DFT results

NbRu2Al (space group Fm-3m), W substituting for Nb, 1 in 8 by r2SCAN+rVV10 -> substitution energy 1.32 eV
Sb4S3Se3 (space group Pmc21), sheet, 1 layer by rev-vdW-DF2 -> computed band gap 0.99 eV; vs observed: Sb4S3Se3 (alloy, Pnma): band gap 1.33 eV (nanostructure, optical absorption)
GaBAs₂ (space group #156), (112̄0) surface plane, 11.0 Å film by HSE06 hybrid DFT -> E_surf 0.35 J/m2
Zr6RhSn (space group Pm-3) by TM -> DOS within ~0.4 eV of E_F 1.167 states/eV per atom
Pb₃Sn₂STe₄ (space group #160), (112̄0) surface plane, 8.9 Å film by HSE06 hybrid DFT -> computed minimum direct band gap 1.461 eV
Rh₂PtIn (space group #123), neutral antisite Pt on the Rh sublattice, 32-atom cell, from the pure elements by r2SCAN meta-GGA -> energy of formation -0.25 eV
Ni₃AgSn₃ (space group #8), (010) surface plane, 6.1 Å film by r2SCAN meta-GGA -> DOS within ~0.2 eV of E_F 0.532 states/eV per atom
CsErS₂ (space group #166), (112̄0) surface plane, 4.0 Å film by DFT (PBEsol) -> net magnetization 0.75 μB per atom
Mg2Fe3P (space group R-3m), neutral P vacancy, 24-atom cell by PBEsol+SOC (remark: not the ground state) -> DOS within ~0.4 eV of E_F 0.907 states/eV per atom, net μ_spin per cell 22.89 μB, maximum spin magnetic moment on a single atom 2.195 μB, maximum absolute m_orb over all atomic sites 0.073 μB
Ru₁₁Rh₃ (space group #156), Ag on the Ru site (site 11 of 11), 9.09% Ag by r2SCAN meta-GGA -> DOS within ~0.4 eV of E_F 0.904 states/eV per atom
TaZn₃ (space group #123), Cu on the Zn site (next to 4 Ta and 8 Zn), 1 in 24 by DFT (PBEsol) -> substitution energy -0.25 eV
ScFeSi (space group #129), (100) surface plane, 9.7 Å film by r2SCAN meta-GGA (remark: doubtful) -> E_surf 1.85 J/m2
CoNi2 (space group P-3m1), (0001) surface, 18.0 Å film by PBEsol+DMFT -> largest long-lived d-shell local moment in the paramagnetic state 1.031 μB, highest instantaneous on-site magnetic moment of the d electrons 1.674 μB, effective mass enhancement 2.506
CsKLi₂TiSe₄ (space group #3) by r2SCAN meta-GGA -> strong-absorption onset (α = 10 μm⁻¹) 2.807 eV, R(589 nm) 17.15 %, n at 589 nm 2.414, optical extinction coefficient at a wavelength of 589 nm 0.000, n at 193 nm 2.016, optical extinction coefficient at a wavelength of 193 nm 0.965
AgCu₃Al₆ (space group #156), Pd on the Cu site (site 1 of 3), 1 in 12 by MS-B86bl (remark: doubtful: it includes the strain energy of another functional's geometry) -> substitution energy -1.89 eV
InAt3 (space group C2/m) by rVV10 -> formation energy per atom -0.51 eV atom⁻¹
tin ditelluride (space group #186), Al on the Sn site, 1 in 8 by r2SCAN+SOC (remark: doubtful: it includes the strain energy of another functional's geometry) -> substitution energy -0.42 eV
PtNi₄ (space group #87), (110) surface plane, 8.0 Å film by DFT-LDA -> work function 4.80 eV
WIr₂Co (space group #40) by AM05 -> net magnetization 0.01 μB per atom
PoSbBr (space group #156), Ta on the Po site, 1 in 9 by HSE06+D3(BJ) -> computed E_LUMO − E_HOMO 0.311 eV, net μ_spin per cell 1 μB, maximum spin magnetic moment on a single atom 0.640 μB
6R-TaS2 (space group R3m), Ca substituting for Ta (site 2 of 2), 1 in 8 by r2SCAN+rVV10 -> substitution energy 1.15 eV
Ti₄SnPN₂ (space group #187) by r2SCAN meta-GGA -> lattice parameter along the a axis 3.138 Å, c lattice constant 12.43 Å
dipotassium hexafluoronickelate (space group #225), neutral F vacancy, 36-atom cell by HSE06 hybrid DFT -> average outward displacement of the defect's nearest neighbors -0.106 Å, largest displacement of a host atom 0.279 Å
Ni₂CuAuTe₈ (space group #12) by r2SCAN meta-GGA -> average nearest-neighbor distance around Au (CN = 6) 2.824 Å, average nearest-neighbor distance around Cu (CN = 6) 2.755 Å
Sr₄YSe₅ (space group #87) by HSE06 hybrid DFT -> DOS within ~0.4 eV of E_F 0.238 states/eV per atom
TaAu₂Cu (space group #123), (110) surface plane, 8.2 Å film by EAM (force field) -> E_surf 1.17 J/m2
LuNiIn (space group #189) by MACE-MPA-0 (machine-learned potential) -> formation energy per atom -0.51 eV atom⁻¹
FrYO₂ (space group #194), (112̄0) surface plane, 8.9 Å film by HISS -> valence band maximum below the vacuum level 3.75 eV
VTe₂H (space group #160) by rVV10 -> lowest optical phonon frequency at Γ (imaginary shown as negative) 94.89 cm-1
MgSn₄Te₅ (space group #12), neutral Te vacancy (site 2 of 3), 30-atom cell by HSE06 hybrid DFT -> computed largest spacing between adjacent energy levels near the Fermi level 0.326 eV, computed E_LUMO − E_HOMO 0.326 eV
Ta₄Ga₂N (space group #55), neutral N vacancy, 28-atom cell, from the pure elements by r2SCAN+SOC (remark: doubtful: it includes the strain energy of another functional's geometry) -> energy of formation 3.77 eV
Ti2NbAl5 (space group I4/mmm), (100) surface, 3.9 Å film by HSE06 hybrid DFT -> computed band gap 0.00 eV